Calculated properties

Formula; Space group; System; Theory; Remark; Result; observed
orthorhombic ruthenium diboride; -; -; DFT (LDA); -; density of states within about 0.2 eV of the Fermi level 0.218 states/eV per atom; -
Co2BrCl5; Amm2; -; DFT (LDA); doubtful: it includes the strain energy of another functional's geometry; energy of mixing from CoCl3 and CoBr3 in the P63/mcm structure -0.139 meV/atom; -
CuGa2SiN4(11-20) surface; P-6m2, #187; slab thickness = 8.0 Å; DFT (PBEsol); -; theoretical band gap 0.0 eV; -
beta-tin(100) surface; I41/amd, #141; slab thickness = 5.9 Å; DFT (PBE); -; surface energy 0.3 J/m2; Sn (I41/amd): mean surface energy = 0.685 J/m² (at the melting point)
Cd2P3I(001) surface; C2/c, #15; slab thickness = 14.7 Å; DFT (PBE); -; work function 4.9 eV; -
GeSb2Se4(11-20) surface; R-3m, #166; slab thickness = 9.7 Å; DFT (r2SCAN); doubtful: it includes the strain energy of another functional's geometry; surface energy -0.1 J/m2; -
PbSnSSe; Pmm2, #25; -; DFT (PBE); -; energy of formation -0.5 eV/atom; -
Cu3NiZn4; I4/mmm, #139; -; PET-OMat-S (machine-learned potential); -; energy of formation -0.1 eV/atom; -
CuAl; R-3m; (11-20) surface, 4.1 Å film; DFT (r2SCAN); -; surface energy 1.4 J/m2; -
Hf2MoWO10; Pm; -; DFT (PBEsol); -; energy of formation -2.5 eV/atom; -
Na4SeS; P4/mmm, #123; -; WC; -; theoretical band gap 2.2 eV; -
Mg4Ni3; C2/m; (001) surface, 5.3 Å film; DFT (PBEsol); -; work function 4.1 eV; -
NaBiS2 (sodium bismuth sulfide); R-3m, #166; -; MACE-MPA-0+D3(BJ) (machine-learned potential); -; energy of formation -0.9 eV/atom; -
Ca4Ti2SiGeO12; I4/mmm, #139; -; rigid-ion Morse (force field); -; "shear modulus (Hill average) 111.1 GPa; Young's modulus (Hill average) 280.6 GPa; highest zone-centre vibration of the computed cell 950.2 cm⁻¹; Poisson's ratio (Hill average) 0.262; longitudinal speed of sound in a polycrystal 9.016 km/s; transverse speed of sound in a polycrystal 5.118 km/s"; -
zinc-blende ZnS; F-43m; (110) surface, 15.4 Å film; HSE06@PBE; -; ionization energy 6.9 eV; ionisation energy = 7.5 eV ((110) face, photoemission)
GeSi5; C2/m, #12; Ga atom occupying a Ge lattice site, 1-in-6 replacement; DFT (PBEsol); doubtful; "lattice constant b 11.54 Å; mean distance from the doped site to its 4 nearest neighbours 2.411 Å"; -
ScTaO4; I-4m2; (100) surface, 5.9 Å film; DFT (PBEsol); -; ionization energy 6.3 eV; -
CaMgTe2; P3m1; -; PET-OMAD-S (machine-learned potential); -; volume 38 Å³/atom; -
ZnCdMn4S8; F-43m, #216; -; DFT (PBEsol); -; "density of states within about 0.4 eV of the Fermi level 0.651 states/eV per atom; spin polarisation near the Fermi level -68.56 %; largest spin moment on one atom 2.048 μB"; -
CoCu; P-3m1, #164; -; RPBE; doubtful: it includes the strain energy of another functional's geometry; energy of formation 0.1 eV/atom; -
Li3Ag2; P4/mmm; (110) surface, 4.5 Å film; PBE+D4; -; theoretical band gap 0.0 eV; -
TiTaSi4; F222, #22; -; DFT (r2SCAN); -; volume 14 Å³/atom; -
ZnSe; -; (110) film, about 8 Å thick; DFT (PBEsol); -; ionization energy 5.7 eV; -
Co2NiAg; P3m1, #156; -; EAM (force field); -; elastic constant C44 42.89 GPa; -
Rh (rhodium); -; (111) face, slab thickness = 4.4 Å; DFT (r2SCAN); -; density of states within about 0.2 eV of the Fermi level 1.700 states/eV per atom; -
NaLiH2; P4/mmm, #123; -; DFT (PBEsol); -; "density 1.197 g/cm³; mean distance to the nearest neighbour 2.224 Å; mean distance from Na to its 6 nearest neighbours 2.229 Å; mean distance from Li to its 6 nearest neighbours 2.229 Å"; -
La5YO9; P3m1, #156; neutral La monovacancy (site 2 of 5), 45-atom cell, μ_i = μ_i(pure element); SevenNet-0+D3(BJ) (machine-learned potential); -; defect formation energy 11.6 eV; -
MnP-type platinum silicide; -; -; optB86b-vdW; doubtful: it includes the strain energy of another functional's geometry; energy of formation -0.6 eV/atom; formation enthalpy = -120 kJ/mol (298.15 K)
ZnSiN2; R3m; neutral Zn-on-N antisite (next to 3 Si and 1 Zn), 28-atom cell; DFT (PBEsol); -; "net spin moment of the cell 0.924 μB; largest spin moment on one atom 0.063 μB"; -
Sc2YInO6; R3, #146; neutral Sc interstitial, periodic cell with 40 atoms; DFT (PBEsol); -; "theoretical widest gap near the Fermi level 1.684 eV; theoretical gap between filled and empty levels 0.271 eV"; -
WVN2; P63/mmc, #194; neutral interstitial B, 32-atom cell, μ_i = μ_i(pure element); DFT (PBEsol); doubtful: it includes the strain energy of another functional's geometry; defect formation energy 3.5 eV; -
Al4B2P5N; P1, #1; -; DFT (PBE); -; energy of formation -0.5 eV/atom; -